Computed values

Within Stillinger-Weber (force field), Cd2HgSeTe2 in Imm2 is found to have an average volume per atom of 32 Å³/atom.
Ga4AlSb5 in Imm2 was studied in r²SCAN0, where its average volume per atom equals 28 Å³/atom.
Within PET-OMAD-S (machine-learned potential), B3 N1 P2 in No. 156 is found to have an average volume per atom of 10 Å³/atom.
Within mBEEF, Ti2ZnSn in I4/mmm is found to have an average volume per atom of 17 Å³/atom.
Al4 Ta2 Zr1 in No. 139 was studied in MS-B86bl, where its average volume per atom equals 17 Å³/atom.
Within PBEsol, Al2 La1 Zn3 in No. 191 is found to have an average volume per atom of 18 Å³/atom.
Ag2 In2 Sb1 Sn1 in No. 99 was studied in OFR2, where its average volume per atom equals 24 Å³/atom.
Within PBEsol, ordered In₀.₅Ga₀.₅Sn in No. 123 is found to have an average volume per atom of 24 Å³/atom.
Within rigid-ion Morse (force field), Al1 O4 Sc1 Zn1 in No. 160 is found to have an average volume per atom of 11 Å³/atom.
ordered ZnSn₀.₅Si₀.₅As₂ in No. 82 was studied in PET-MAD-S 1.6+D3(BJ) (machine-learned potential), where its average volume per atom equals 23 Å³/atom.
Cl2 Nb1 S2 in No. 12 was studied in r²SCAN+D3(BJ), where its average volume per atom equals 22 Å³/atom. In the lab, it shows a volume of 21.90 Å³/atom (diffraction).
NaCl-type HgSe was studied in PET-OMat-S (machine-learned potential), where its average volume per atom equals 25 Å³/atom. Experiment gives HgSe (F-43m) a volume of 28.07 Å³/atom (diffraction).
Within PBEsol, Gd1 O4 Ta1 in No. 13 (+1% (001) biaxial strain) is found to have an average volume per atom of 13 Å³/atom. As measured, unstrained Gd1 O4 Ta1 (P2/c) has a volume of 12.61 Å³/atom (diffraction).
Within PBEsol, ordered Ge₀.₅Si₂.₅C in No. 38 (under an applied pressure of 1.5 GPa) is found to have an average volume per atom of 15 Å³/atom.
Within PBEsol, rutile GeO2 in P42/mnm (+2% biaxial strain in the (110) plane) is found to have an average volume per atom of 10 Å³/atom. As measured, unstrained GeO2 (P42/mnm) has a volume of 9.20 Å³/atom (diffraction).
ordered In₀.₅Ga₀.₂₅Al₀.₂₅P in No. 82 was studied in MS-B86bl, where its average volume per atom equals 23 Å³/atom.
Within GAM, ordered K₂NaAs₀.₅Sb₀.₅ in No. 187 is found to have an average volume per atom of 38 Å³/atom.
Within PBEsol, As1 F4 Tl1 in No. 5 is found to have an average volume per atom of 19 Å³/atom.
Within TM, ε-Ti₂N in No. 136 is found to have an average volume per atom of 12 Å³/atom. When it is measured, the volume is 12.37 Å³/atom (diffraction).
Within LDA, hcp Ba in P63/mmc (started as hcp) is found to have an average volume per atom of 54 Å³/atom. As measured, Ba (Im-3m) has a volume of 62.50 Å³/atom (5 K, diffraction).
Ca3 Cd4 La1 Si4 in No. 12 was studied in r²SCAN, where its average volume per atom equals 24 Å³/atom.
Within HISS, C1 N2 Nb4 Si1 in No. 25 is found to have an average volume per atom of 12 Å³/atom.
Fe4 Hf1 Si3 in No. 123 (-3% (001) biaxial strain) was studied in optB88-vdW, where its average volume per atom equals 11 Å³/atom.
Within HSE06, Ag2 Au3 in No. 12 (+1.2% (001) biaxial strain) is found to have an average volume per atom of 18 Å³/atom.